Simulation summary

Experimentally, AlN (P63mc) has a band gap of 6.3 eV (wurtzite, 298 K). At the DFT-HSE06 level, wurtzite AlN (P63mc) shows a calculated band gap of 5.35 eV.
According to DFT-PBE, rhombohedral Mg4MnO5 (#166) has a calculated band gap of 0.91 eV.
When unstrained CdTe (zinc blende, F-43m) is measured, the band gap is 1.5 eV. According to DFT-HSE06, zinc-blende CdTe (#216) (uniaxial [001] strain of +1.6%, laterally clamped) has a calculated band gap of 1.39 eV.
At the DFT-PBEsol level, hexagonal Co2Al5 (#194) (under biaxial strain of +1.5% in the (0001) plane) shows a calculated band gap of 0.00 eV.
According to TPSS, orthorhombic TiIrO4 (#65) (uniaxial [001] strain of +2%, laterally clamped) has a calculated band gap of 0.00 eV.
In the lab, CsCuCl3 (hexagonal, P6122) shows an optical gap of 2.2 eV (film, 298 K, direct, UV-Vis Tauc plot). According to BLYP+D3, orthorhombic CsCuCl3 (#20) has a calculated band gap of 0.23 eV.
At the r²SCAN+rVV10 level, a free-standing 2D crystal of MoSSe (+1.5% in-plane uniaxial strain perpendicular to the shortest lattice vector) shows a calculated band gap of 1.75 eV.
Experimentally, Si0.5Ge0.5 (alloy, amorphous) has an optical gap of 1.43 eV (film, hydrogenated a-Si,Ge:H, about 50 at.% Ge, magnetron sputtered, Tauc plot). According to PBE0, wurtzite SiGe has a calculated band gap of 1.61 eV.
According to DFT-r2SCAN, trigonal PbSi2C2Sn (#156) has a calculated band gap of 0.00 eV.
According to rev-vdW-DF2, trigonal Pt3S2Se4 (#156) (under biaxial strain of +1.5% in the (0001) plane) has a calculated band gap of 0.00 eV.
Experiment gives Cd0.2Zn0.8Se (alloy, zincblende, F-43m) a band gap of 2.37 eV (film, 300 K, spectroscopic ellipsometry). At the DFT-r2SCAN level, tetragonal CdZn4Se5 (#119) (under biaxial strain of +2.4% in the (001) plane) shows a calculated band gap of 1.36 eV.
According to vdW-DF-C09, MnCoAlSi (F-43m) (-0.75% uniaxial strain along [111]) has a calculated band gap of 0.00 eV.
At the DFT-PBEsol level, GeSi2C2Sn (P3m1) (+1.5% biaxial strain in the (0001) plane) shows a calculated band gap of 0.00 eV.
In experiments on BaS (Fm-3m) at ambient pressure, the band gap is 3.78 eV. At the revTPSS level, B1 BaS (under an applied pressure of 2 GPa) shows a calculated band gap of 2.17 eV.
According to HSE06@PBE, Pb2SnI6 (P-3m1) (+1.5% biaxial strain in the (0001) plane) has a calculated band gap of 2.52 eV.
As measured, YIr2Si2 (P4/nmm) at ambient pressure has a band gap of 0 eV (a metal, no gap). According to WC, ThCr2Si2-type YIr2Si2 (under an applied pressure of 3 GPa) has a calculated band gap of 0.00 eV.
According to optB88-vdW, trigonal Cu2SbBr (#156) (cell parameters taken from Cu2AsBr) has a calculated band gap of 0.00 eV.
Experiment gives unstrained NaSbTe2 (alloy, Fm-3m) a band gap of 0.47 eV. According to GLLB-SC, NaSbTe2 (R-3m) (+2.4% uniaxial strain along [0001]) has a calculated band gap of 1.45 eV.
In the lab, MgGeN2 (Pna21) shows a band gap of 4.28 eV (film, optical transmittance). According to GW (G0W0 from PBE), trigonal MgGeN2 (#156) (under biaxial strain of -2.25% in the (0001) plane) has a calculated band gap of 1.50 eV.
At the HSE06@PBE level, Ga4TeSeS2 (Pm) shows a calculated band gap of 1.96 eV.
According to optB88-vdW, a sheet of HfZrS4 (+3% uniaxial strain in its plane, at right angles to a shortest lattice vector) has a calculated band gap of 1.20 eV.
According to DFT-PBEsol, rhombohedral TiSiC2 (#160) (+0.8% [0001] uniaxial strain) has a calculated band gap of 1.21 eV.
At the PBE0 level, Ge3Si (P-6m2) (+2% uniaxial strain along [0001], other dimensions held) shows a calculated band gap of 1.40 eV.
According to DFT-PBEsol, tetragonal Cu2InAlSe4 (#82) has a calculated band gap of 0.25 eV.